[r2SCAN] NpAl₂ in Fd3̄m: D(EF) = 0.56 per eV per atom
[r2SCAN] La₃Au₂Sn₄ in C2/m: bulk modulus K = 66 GPa
[r2SCAN] LaMg5Ru2 in P42/ncm: N_5d(EF) of La in states/(eV·La atom) = 0.43, N_4f(EF) of La in states/(eV·La atom) = 0.085, N_4d(EF) of Ru in states/(eV·Ru atom) = 0.57
[r2SCAN+rVV10] MnGa₂Te₃S in P1: mean Bader charge on manganese atoms = 1.03 e, mean Bader charge on gallium atoms = 0.84 e, mean Bader charge on tellurium atoms = -0.58 e, mean Bader charge on sulfur atoms = -0.98 e
[r2SCAN] Sc₂HfRh₅Si₂ in P4/mbm: bare intraband plasma frequency ħω_p = 4.24 eV, lowest unscreened intraband plasma energy over electric-field directions = 1.57 eV, first (lowest) plasmon energy = 18.40 eV, absorptance averaged over the solar spectrum in the opaque limit = 45 %, visible transmittance T_vis at a film thickness of 10 nm = 30 %, spectral extent of optical hyperbolicity = 0.00 eV
[r2SCAN+rVV10] Ag₂ScAlSe₄ in Pmn2₁: energy above the convex hull = 101 meV/atom, cohesive energy per atom = 4.04 eV/atom, ρ_calc = 4.90 g cm⁻³
[r2SCAN] Ba₄TiIr₂O₁₀ in Cmc2₁: E_f = -2.46 eV/atom
[r2SCAN] SrCa₂Ga₂Si₂ in Immm: visible transmittance T_vis at a film thickness of 10 nm = 29 %, spectral extent of optical hyperbolicity = 0.41 eV, average interband ε₂ between 800 and 2500 nm = 8.8
[r2SCAN] Y2Ir3Ge5 in Ibam: CIE L* = 71, CIELAB red-green coordinate a* = 0.00, CIELAB yellow-blue coordinate b* = -1, CIELAB chroma C* = 1
[r2SCAN] Sn₃B₄O₉ in P2₁/c, 119Sn Mössbauer spectroscopy: average isomer shift relative to CaSnO₃ or SnO₂ = 3.19 mm/s
[HSE06] FeB-type hafnium monosilicide: calculated band gap = 0.00 eV
[r2SCAN] AcTcO₄F₂ in P1: energy above the convex hull = 19 meV/atom, cohesive energy per atom = 5.62 eV/atom, ρ_calc = 5.11 g cm⁻³, SOC-corrected formation energy = -2.755 eV/atom
[r2SCAN+SOC] Ti₄VGa₅ in P4/mmm: MAE/V = 0.081 MJ/m³, magnetocrystalline anisotropy (MCA) = 0.077 meV per magnetic atom
[r2SCAN+U] Ni₃Sb₄O₆F₆ in I4̄3m: bulk modulus divided by modulus of rigidity = 2.29, speed of longitudinal sound waves = 4.94 km s⁻¹, S-wave velocity VS = 2.59 km s⁻¹, Debye velocity = 2.90 km s⁻¹, characteristic Debye temperature Θ = 358 K, minimum lattice contribution to the thermal conductivity = 0.97 W/m·K
[r2SCAN] Mg₂HfRh₅B₂ in P4/mbm: Vzz(Mg) = -0.17 ×10²¹ V/m², Mg quadrupolar asymmetry parameter ηQ = 0.76, unsigned quadrupole coupling constant (QCC) of Mg = 0.821 MHz, highest Mg NQR frequency = 0.226 MHz, Vzz(Hf) = -9.37 ×10²¹ V/m², Hf quadrupolar asymmetry parameter ηQ = 0.00
[r2SCAN+rVV10] Cs₆SnCl₈ in R3̄, 119Sn Mössbauer spectroscopy: δ(Sn) relative to CaSnO₃ or SnO₂ = 4.35 mm/s, quadrupolar splitting for Sn = -0.08 mm/s, Vzz(Sn) = 1.01 ×10²¹ V/m², Sn quadrupolar asymmetry parameter ηQ = 0.00
[HSE06] MgHgS2 in P3m1: calculated min. direct gap = 1.76 eV, calculated energy gap including spin-orbit interaction = 1.73 eV, calculated direct band gap with SOC = 1.73 eV
[r2SCAN] Sc₂WRu₃ in Cmmm: product of resistivity and electron mean free path along the least favourable axis = 37.9 ×10⁻¹⁶ Ω m²
[r2SCAN+rVV10] C10H14N2O3 in P-1: C 2p PDOS per atom integrated over occupied states = 2.8, normalized first moment of the occupied C 2p projected density of states about the VBM = -5.07 eV, H 1s PDOS per atom integrated over occupied states = 0.6, normalized first moment of the occupied H 1s projected density of states about the VBM = -5.55 eV, O 2p PDOS per atom integrated over occupied states = 4.5, normalized first moment of the occupied O 2p projected density of states about the VBM = -3.46 eV
[r2SCAN] Ca2CuN in Cmcm: N_3d(EF) of Ca in states/(eV·Ca atom) = 0.075, N_3d(EF) of Cu in states/(eV·Cu atom) = 0.027, N_2p(EF) of N in states/(eV·N atom) = 0.059
[r2SCAN] Y₃CuZn in Cmcm: product of resistivity and electron mean free path along the least favourable axis = 57.5 ×10⁻¹⁶ Ω m²
[HSE06] RbSc(SeO₃)₂ in P6₃mc: calculated band gap = 5.93 eV [experiment: optical gap = 4.9 eV (298 K, UV-vis diffuse reflectance)]
[r2SCAN] TiV₂Ir in Ama2: plasma energy ħω_p = 3.18 eV, root-mean-square Fermi velocity = 2.71 ×10⁵ m/s, electrical resistivity times electron MFP = 14.2 ×10⁻¹⁶ Ω m², ħω_p,min = 2.89 eV, largest principal value of ωp = 3.40 eV, figure of merit ρλ along the optimal transport axis = 12.7 ×10⁻¹⁶ Ω m²
[r2SCAN] TiNi₂Au in Pmmn: σ_abs/V for a small spherical nanoparticle in water at λ = 400–700 nm = 8.7 μm²/μm³, σ_abs/V for a small spherical nanoparticle in water at λ = 700–1350 nm = 3.7 μm²/μm³
[r2SCAN+U] MnInPaO₆ in P312: electron effective mass = 11.00 m0
[r2SCAN] PrNi₂B₂C in I4/mmm: Pr 5d PDOS per atom integrated over occupied states = 2.1, occupied Pr 5d band center relative to the Fermi level = -3.62 eV, Ni 3d PDOS per atom integrated over occupied states = 8.8, occupied Ni 3d band center relative to the Fermi level = -2.31 eV, B 2p PDOS per atom integrated over occupied states = 2.6, occupied B 2p band center relative to the Fermi level = -4.64 eV
[r2SCAN+rVV10] C₂H₄LiN₅O₆ in C2/c: Vzz(Li) = 0.082 ×10²¹ V/m², Li quadrupolar asymmetry parameter ηQ = 0.64, unsigned quadrupole coupling constant (QCC) of Li = 0.080 MHz, highest Li NQR frequency = 0.042 MHz, Vzz(C) = 1.39 ×10²¹ V/m², C quadrupolar asymmetry parameter ηQ = 0.09
[r2SCAN] Y₂Co₃Ru in R3̄m: bare intraband plasma frequency ħω_p = 3.47 eV, lowest unscreened intraband plasma energy over electric-field directions = 3.22 eV, first (lowest) plasmon energy = 9.25 eV, absorptance averaged over the solar spectrum in the opaque limit = 40 %, visible transmittance T_vis at a film thickness of 10 nm = 17 %, spectral extent of optical hyperbolicity = 0.00 eV
[r2SCAN] Rh4Pt2Sn2B in I4/mmm: spectral extent of optical hyperbolicity = 0.00 eV, average interband ε₂ between 800 and 2500 nm = 32
[r2SCAN] La₂MnZnN in P4/mmm: Vzz(La) = -22.0 ×10²¹ V/m², La quadrupolar asymmetry parameter ηQ = 0.12, unsigned quadrupole coupling constant (QCC) of La = 109 MHz, highest La NQR frequency = 23.4 MHz, Vzz(Mn) = -15.6 ×10²¹ V/m², Mn quadrupolar asymmetry parameter ηQ = 0.00
[r2SCAN] Y5InGe2 in I4/mcm: Vzz(In) = -2.06 ×10²¹ V/m², In quadrupolar asymmetry parameter ηQ = 0.00, unsigned quadrupole coupling constant (QCC) of In = 38.5 MHz, highest In NQR frequency = 6.42 MHz, Vzz(Ge) = 3.84 ×10²¹ V/m², Ge quadrupolar asymmetry parameter ηQ = 0.74
[r2SCAN] La₂Sn in I4/mmm: Vzz(La) = 15.1 ×10²¹ V/m², La quadrupolar asymmetry parameter ηQ = 0.00, unsigned quadrupole coupling constant (QCC) of La = 75.5 MHz, highest La NQR frequency = 16.2 MHz